Calculated properties

Crystal	Space group	System	Functional	Result	expt.
KNa(O2)2	P2/c	-	HSE06 hybrid DFT	highest O on-site moment magnitude within atom-centered spheres 0.32 μB	-
Sc4Si2C	C2/m	-	r2SCAN meta-GGA	main component Vzz of the EFG tensor at Si 1.61 ×10²¹ V/m²; asymmetry parameter η of the Si EFG tensor 0.22; main component Vzz of the EFG tensor at C 0.99 ×10²¹ V/m²; asymmetry parameter η of the C EFG tensor 0.69	-
alpha-Li₂IrO₃	-	-	r2SCAN+D4	spin moment at the Ir site 0.00 μB	ordered moment = 0.4 μB (for Ir, 5.9 K, neutron powder diffraction)
CaAgCrCl6	P-31c	-	r2SCAN + SOC	magnetocrystalline anisotropy K 0.0018 MJ/m³; anisotropy energy E_ani 0.0024 meV per magnetic atom	-
NiIrPt	P4mm	-	r2SCAN + SOC	magnetocrystalline anisotropy K -5.15 MJ/m³; anisotropy energy E_ani -1.3 meV per magnetic atom	-
EuZnSi	P63/mmc	-	r2SCAN+U	TCW 5.4 K	-
half-Heusler VRuSb	-	electron transport	HSE06 + SOC	Seebeck coefficient S at T = 900 K and doping concentration 1e+18 cm⁻³ -295 μV/K; Seebeck coefficient S at T = 900 K and doping concentration 1e+19 cm⁻³ -582 μV/K; Seebeck coefficient S at T = 900 K and doping concentration 1e+20 cm⁻³ -399 μV/K; Seebeck coefficient S at T = 900 K and doping concentration 1e+21 cm⁻³ -212 μV/K	-
Cu₃Al₄PaO₁₂	#204	-	HSE06 hybrid DFT	calculated E_gap 0.83 eV	-
RbHgInI₄	#12	-	r2SCAN+rVV10	Hg quadrupolar coupling magnitude 38.1 MHz; highest pure quadrupole resonance frequency of mercury 19.1 MHz	-
Sr₂IrZn₃Sn₄	#115	-	r2SCAN meta-GGA	Ir quadrupolar coupling magnitude 104 MHz; highest pure quadrupole resonance frequency of iridium 52.2 MHz	-
RuOsTe4	P2/m	-	r2SCAN meta-GGA	Os quadrupolar coupling magnitude 236 MHz; highest pure quadrupole resonance frequency of osmium 123 MHz	-
n = 2 Ruddlesden–Popper Sr₃Ti₂O₇	-	on the r2SCAN structure	G0W0@PBE	calculated E_gap 3.67 eV	band gap = 3.44 eV (powder, 295 K, diffuse reflectance)